compound, symmetry, case, theory, remark, result, observed
WMoN2, #25, "O_N defect (next to 2 Mo and 4 W), 1/16 substitution", PBEsol, -, substitution energy 0.0 eV, -
Co3Sn2S2, R-3m, -, r²SCAN+rVV10, -, average DOS within approximately ±0.4 eV of the Fermi level 0.344 states/eV per atom; spin polarization near the Fermi level 60.12 %; maximum spin magnetic moment on a single atom 0.425 μB, "ordered moment = 0.269 μB (rhombohedral shandite-type kagome, for Co, 2 K, neutron powder diffraction)"
Cs2SnBr3I3, #42, -, PBE, doubtful, "relative permittivity ε_r (electronic contribution, averaged over directions) 3.758; isotropically averaged refractive index n(λ → ∞) 1.938", -
ScAlN2, #123, -, LDA, doubtful: it includes the strain energy of another functional's geometry, energy relative to the composition-weighted average of ScN and AlN in their Fm-3m forms 192.6 meV atom⁻¹, -
(010) Ni2PI surface, #8, 3.7 Å thin film, PBE, -, γ_surf 0.3 J/m², -
InGaSSe, #6, -, PBE+rVV10L, doubtful: it includes the strain energy of another functional's geometry, ΔE_f -0.5 eV/atom, -
Mo2SeTe3, #156, "Mo_Te^× defect (site 3 of 3), 24-atom host supercell, chemical potentials taken from the elemental phases", PET-OMat-S (machine-learned potential), doubtful: it includes the strain energy of another functional's geometry, defect formation energy 4.0 eV, -
1T-SnSSe, -, "2D form, 4-layer", r²SCAN+rVV10, doubtful, E_vac − E_CBM 5.1 eV, -